First-principles data

Calculations on ordered Sn0.5Ge2.5N4 in Pm (-2.4% (001) biaxial strain) with DFT-r2SCAN yield an a of 7.924 Å, a lattice constant b of 3.063 Å, a c of 8.258 Å, a mass density of 5.578 g/cc, an average nearest-neighbor distance of 1.836 Å and a smallest first-neighbour distance of tin of 1.962 Å.
Calculations on modified-fluorite ruthenia (at 6 GPa) with DFT-r2SCAN yield an a of 4.808 Å, a mass density of 7.951 g/cc, an average nearest-neighbor distance of 1.969 Å and a mean bond length between the O site and its 4 nearest neighbours of 2.095 Å. In experiments on RuO2 (Pa-3) at ambient pressure, a = 4.859 Å (time-of-flight neutron powder diffraction). In experiments on RuO2 (rutile, P42/mnm) at ambient pressure, the density is 6.97 g/cm³.